Cs3CuF6 (space group P-1), at p = 4 GPa by hybrid DFT (HSE06) (remark: without LO-TO splitting) → highest optical phonon frequency at Γ 531 cm-1
NbIrCo2 (space group P4/mmm), +1.6% isotropic strain within the (110) plane by DFT (PBEsol) (remark: without LO-TO splitting) → highest optical phonon frequency at Γ 230 cm-1
B5N2P2As (space group I-4m2), at p = 7.5 GPa by DFT (r2SCAN) (remark: without LO-TO splitting) → highest optical phonon frequency at Γ 969 cm-1
In3Ga2P2Sb3 (space group R3m), uniaxial strain ∥ [0001]: -0.5% by DFT (PBEsol) (remark: without LO-TO splitting) → highest optical phonon frequency at Γ 313 cm-1
orthorhombic SiS2 (space group Ibam), uniaxial strain ∥ [100]: -1.5% by r2SCAN+D3(BJ) (remark: without LO-TO splitting) → highest optical phonon frequency at Γ 626 cm-1 [expt.: unstrained SiS2 (bulk chain structure of edge-sharing tetrahedra, Ibam): highest zone-centre phonon 630 cm⁻¹ (Raman)]
CsKScBiSe4 (space group P2/m) by DFT (PBEsol) (remark: without LO-TO splitting) → highest optical phonon frequency at Γ 229 cm-1
Ta2MoN3 (space group R32), uniaxial strain ∥ [0001]: +1% by DFT (r2SCAN) (remark: without LO-TO splitting) → highest optical phonon frequency at Γ 576 cm-1
KTlGeCl6 (space group F-43m), lattice parameters set to CsKGeCl6 values by LDA+SOC (remark: without LO-TO splitting) → highest optical phonon frequency at Γ 305 cm-1
3R-TaSe2 (space group R3m), at p = 6 GPa by HSE06+D3(BJ) (remark: without LO-TO splitting) → highest optical phonon frequency at Γ 282 cm-1
Sc2SiGeS6 (space group R3) by MACE-MPA-0+D3(BJ) (machine-learned potential) (remark: without LO-TO splitting) → highest optical phonon frequency at Γ 501 cm-1
CaZnAl2 (space group R-3m) by PET-OMAD-S (machine-learned potential) (remark: without LO-TO splitting) → highest optical phonon frequency at Γ 279 cm-1
Ca2Ag2Al (space group Immm) by PET-OMAD-S (machine-learned potential) (remark: without LO-TO splitting) → highest optical phonon frequency at Γ 268 cm-1
SrCaAu2P2 (space group P-3m1) by DFT (r2SCAN) (remark: without LO-TO splitting) → highest optical phonon frequency at Γ 221 cm-1
CaLaS2 (space group P4/mmm) by DFT (r2SCAN) (remark: without LO-TO splitting) → highest optical phonon frequency at Γ 270 cm-1
Au4Zn2Al (space group I4/mmm) by DFT (PBEsol) (remark: without LO-TO splitting) → highest optical phonon frequency at Γ 253 cm-1
Hg4SSe2Te (space group R3m) by DFT (r2SCAN) (remark: without LO-TO splitting) → highest optical phonon frequency at Γ 241 cm-1
MgTi2Pt3 (space group P4/mmm) by EAM (force field) (remark: doubtful: it relaxed to a cell whose proportions differ from the given one's by over 8%; without LO-TO splitting) → highest optical phonon frequency at Γ 261 cm-1
Fe2As2O7 (space group C2/m) by DFT (PBEsol) (remark: without LO-TO splitting) → highest optical phonon frequency at Γ 849 cm-1
baddeleyite-type NbNO (space group P2_1/c), +1.5% isotropic strain within the (010) plane by DFT (PBEsol) (remark: without LO-TO splitting) → highest optical phonon frequency at Γ 786 cm-1
Sr3Sc2O5S (space group P4/mmm) by r2SCAN+D3(BJ)-ATM (remark: without LO-TO splitting) → highest optical phonon frequency at Γ 748 cm-1
K2ZnGeO4 (space group I-4) by r2SCAN+D3(BJ) (remark: without LO-TO splitting) → highest optical phonon frequency at Γ 784 cm-1 [expt.: K2ZnGeO4 (Pca21): highest zone-centre phonon 801.5 cm⁻¹ (powder, Raman)]
Ba2GeSe4 (space group Ama2) by SevenNet-0 (machine-learned potential) (remark: without LO-TO splitting) → highest optical phonon frequency at Γ 249 cm-1
rock-salt ScP (space group Fm-3m) by DFT (PBEsol) (remark: without LO-TO splitting) → highest optical phonon frequency at Γ 322 cm-1
TiWCu (space group P4/nmm) by DFT (PBEsol) (remark: without LO-TO splitting) → highest optical phonon frequency at Γ 286 cm-1
GaMoO4F (space group P4/nmm), at p = 4 GPa by HSE12s (remark: without LO-TO splitting) → highest optical phonon frequency at Γ 1076 cm-1
SrAu2SiSSe3 (space group P1), lattice parameters set to SrAg2SiSSe3 values by MACE-MPA-0 (machine-learned potential) (remark: without LO-TO splitting) → highest optical phonon frequency at Γ 432 cm-1
La2W4SiGe3C2 (space group I4mm), uniaxial strain ∥ [110]: +1.6% by DFT (r2SCAN) (remark: without LO-TO splitting) → highest optical phonon frequency at Γ 737 cm-1
IrPtCu (space group P4/nmm) by DFT (r2SCAN) (remark: without LO-TO splitting) → highest optical phonon frequency at Γ 237 cm-1
GaAl3AsSb3 (space group P3m1), uniaxial strain ∥ [0001]: +1.2% by DFT (r2SCAN) (remark: without LO-TO splitting) → highest optical phonon frequency at Γ 348 cm-1
BSi2As (space group I-42d), -0.75% isotropic strain within the (001) plane by PET-MAD-S 1.6+D3(BJ) (machine-learned potential) (remark: without LO-TO splitting) → highest optical phonon frequency at Γ 756 cm-1
V4SnN2O (space group P-6m2) by PET-OMat-S (machine-learned potential) (remark: without LO-TO splitting) → highest optical phonon frequency at Γ 550 cm-1
Sb4AlNAs4 (space group I-4), lattice parameters set to Sb4GaNAs4 values by DFT (PBEsol) (remark: without LO-TO splitting) → highest optical phonon frequency at Γ 381 cm-1